First-principles data

Crystal	Space group	Case	Theory	Result	experiment
LaBiS3	P3m1	-	PET-OMat-S (machine-learned potential)	bulk modulus B0 51 GPa	-
CuBiH4	Cmmm	at 4 gigapascals	r²SCAN	density of states at the Fermi level 0.191 states/eV per atom	-
PtPdTe4	P21/c	+2.4% strain along the [001] axis, no transverse cell relaxation	GGA-PBEsol	strain-induced change in total energy 5.520 meV/atom; uniaxial normal stress (compression negative) 2.984 GPa	-
reidite (zirconium silicate)	I41/a	under biaxial strain of -0.5% in the (001) plane	GGA-PBE	volume 10.0 A^3/atom	unstrained ZrSiO4 (I41/a): volume = 9.81 Å³/atom (diffraction)